First-principles data

Formula  Space group  System  Theory  Result  measured
PtZnF6  #148  -0.5% uniaxial strain along [11-20]  GGA-PBEsol  a-axis length 4.983 Å; unit-cell parameter c 13.76 Å; density 6.323 g/cc; mean NN distance 1.952 Å; shortest center-to-vertex distance in the Zn coordination polyhedron 2.021 Å; distance from Zn to its farthest first-shell neighbor 2.023 Å  unstrained PtZnF6 (LiSbF6 type, R-3): a = 4.98, c = 13.83 Å (powder), density 6.31 g/cm³ (powder)
stannite HgCu2SiTe4  #121  -2.4% biaxial strain in the (001) plane  GGA-PBEsol  a-axis length 5.955 Å; unit-cell parameter c 12.12 Å; density 6.691 g/cc; mean NN distance 2.563 Å; shortest center-to-vertex distance in the Hg coordination polyhedron 2.798 Å; distance from Hg to its farthest first-shell neighbor 2.798 Å  unstrained HgCu2SiTe4 (stannite, I-42m): a = 6.092, c = 11.831 Å (300 K), density 6.551 g/cm³ (300 K, X-ray)
PbGe  #216  +1.6% uniaxial strain along [111]  GGA-PBEsol  a-axis length 6.329 Å; density 7.334 g/cc; mean NN distance 2.737 Å; shortest center-to-vertex distance in the Ge coordination polyhedron 2.737 Å; distance from Ge to its farthest first-shell neighbor 2.752 Å; mean transverse strain ε_trans -0.333 %  -
Ta2Mo2O11  R-3m  at 2 GPa  PBE+D3(BJ)  a-axis length 5.666 Å; unit-cell parameter c 24.12 Å; density 5.422 g/cc; mean NN distance 1.808 Å; shortest center-to-vertex distance in the O coordination polyhedron 1.709 Å; distance from O to its farthest first-shell neighbor 1.911 Å  Ta2Mo2O11 (R-3m) at ambient pressure: a = 5.627, c = 25.142 Å (single crystal, X-ray diffraction)
lanthanum lutetium oxide (LaLuO3)  #156  +1.5% biaxial strain in the (0001) plane  GGA-PBEsol  a-axis length 3.785 Å; unit-cell parameter c 5.754 Å; density 8.418 g/cc; mean NN distance 2.259 Å; shortest center-to-vertex distance in the Lu coordination polyhedron 2.099 Å; distance from Lu to its farthest first-shell neighbor 2.211 Å  -
Hg4SSe3  P3m1  -  r2SCAN meta-GGA  a-axis length 4.332 Å; unit-cell parameter c 14.19 Å; density 7.714 g/cc; mean NN distance 2.639 Å; shortest center-to-vertex distance in the Hg coordination polyhedron 2.577 Å; distance from Hg to its farthest first-shell neighbor 2.695 Å  -
AlGaV2Se8  C2  +0.75% biaxial strain in the (001) plane  GGA-PBEsol  a-axis length 7.767 Å; unit cell dimension b 10.23 Å; unit-cell parameter c 7.674 Å; density 4.523 g/cc; mean NN distance 2.301 Å; shortest center-to-vertex distance in the Se coordination polyhedron 2.277 Å  -
Zn3Cs2N2S  #191  -  GGA-PBE  a-axis length 6.302 Å; unit-cell parameter c 7.163 Å; density 3.518 g/cc; mean NN distance 2.487 Å  -